When Gd3Ni6Ga2 (Im-3m) is calculated with a learned potential, harmonic, on a structure that the potential relaxed and DFT didn't, the wavenumber of the lowest-lying q = 0 optical phonon computed with an ML potential (negative for an unstable mode) is 36 cm^-1, the MLIP highest zone-center phonon frequency without the non-analytical correction is 257 cm^-1, the lowest phonon frequency at cell-doubling wavevectors from a machine-learning potential (negative if imaginary) is 49 cm^-1, the largest imaginary phonon frequency from a machine-learning potential (given as negative, 0 if none) is 0 cm^-1, the upper limit of the phonon spectrum predicted by an ML potential is 262 cm^-1 and the average phonon frequency from a machine-learning interatomic potential is 147 cm^-1. We ran r2SCAN meta-GGA on a (101) slab of TiNiSi-type LaPdSn (remark: on (101), with the saddle 0.87 eV below the gas) and found that its r2SCAN E_act for surface dissociation of H2O (gas-phase initial state) is 0.00 eV. When K2NaFeO3 (Cmme) is calculated with r2SCAN meta-GGA, the formation energy from the elements is -1.67 eV atom⁻¹. We ran HSE06 hybrid DFT on SrZr(BO3)2 (R-3) and found that its computed minimum direct band gap is 6.49 eV. We ran rev-vdW-DF2 on Nb2Se (P4/nmm) and found that its formation energy from the elements is -0.53 eV atom⁻¹. When a (111) slab of LiCaSb (P4/nmm) is calculated with r2SCAN+rVV10, the IP is 4.35 eV. In the lab, La2S3 (γ, Th3P4-defect structure, I-43d) shows an optical gap of 2.8 eV. When La2S3 (Pnma) (start: r²SCAN) is calculated with G₀W₀@r2SCAN, the minimum direct G0W0 band gap (r2SCAN starting point) is 2.06 eV and the direct QP gap minus fundamental QP gap (G_0W_0 from r2SCAN) is 0.00 eV. We ran HSE06 hybrid DFT on samarium gallium garnet (Sm3Ga5O12) and found that its formation energy from the elements is -2.64 eV atom⁻¹. When the (01-18) surface of Cd7Pb2 (R-3m) is calculated with r2SCAN meta-GGA, the work function Φ is 4.04 eV. We ran r2SCAN meta-GGA on a (130) slab of Sc2ZrO (Cmmm) and found that its surface formation energy is 1.54 J/m². When a (010) slab of LiLa(CO3)2 (C2/c) is calculated with r2SCAN meta-GGA, the surface formation energy is 0.39 J/m². We ran r2SCAN meta-GGA on Zr4V4Ni3Ru (Amm2) and found that its shear elastic modulus is 55 GPa and its Young's modulus E is 147 GPa. When Li2Sn2S3 (C2/c) is calculated with G₀W₀@r2SCAN (with r2SCAN's spin-orbit coupling added), the smallest direct bandgap in single-shot GW (G₀W₀) with spin–orbit effects is 1.51 eV and the computed energy of the minimum direct gap above E_g in G₀W₀ with SO coupling is 0.37 eV. When a (011) slab of AgP3Se6 (C2) is calculated with r2SCAN+D4, the surface formation energy is 0.23 J/m². We ran r2SCAN+rVV10 on Ba2SrIrO6 (C2/m) and found that its magnetic moment per atom is 0.00 μB/atom. We ran r2SCAN meta-GGA on Pd32N (Pm-3m) (nonmagnetic calculation) and found that its density is 11.67 g cm⁻³, its cohesive energy is 4.07 eV atom⁻¹ and its total density of states (TDOS) at E_F is 1.782 per eV per atom. When Ge2P2Se5 (P-3m1) is calculated with HSE06+D3, the volume is 20.2 Å³/atom. We ran r2SCAN meta-GGA on Pb3TiO5 (P21) and found that its self-trapped hole (STH) level above E_v is 1.01 eV and its hole self-trapping energy is 0.24 eV. As measured, La3Ir3O11 (Pn-3) has a volume of 12.60 Å³/atom (diffraction). When La3Ir3O11 (Pn-3) is calculated with r2SCAN meta-GGA, the volume is 12.6 Å³/atom. We ran r2SCAN meta-GGA on CaPdTeO6 (P-31c) and found that its density is 5.28 g cm⁻³, its energy relative to the most stable decomposition products is -61 meV/atom and its cohesive energy is 4.35 eV atom⁻¹. We ran r2SCAN meta-GGA on Y4SnN3 (P63/mmc) and found that its Wulff shape elongation is 1.18, its flatness of the Wulff construction is 1, its fractional area of the dominant set of symmetry-equivalent faces on the Wulff polyhedron is 47 %, its average surface energy of the equilibrium crystal shape is 1.489 J/m², its nanoparticle formation energy (size 5 nm) is -1.438 eV atom⁻¹ and its equilibrium crystal shape (ECS) sphericity Ψ is 0.94. In experiments on ZnTiO3 (R-3), the band gap is 3.06 eV. We ran r2SCAN+U on ilmenite-type ZnTiO3 (R-3) and found that its computed band gap is 3.57 eV. We ran r2SCAN meta-GGA on a (001) slab of Ca8Mg8SiO4(AsO4)7F8 (C2) and found that its surface formation energy is 0.95 J/m². When a (001) slab of Zr3InS (Cmcm) is calculated with r2SCAN+rVV10, the surface formation energy is 1.73 J/m².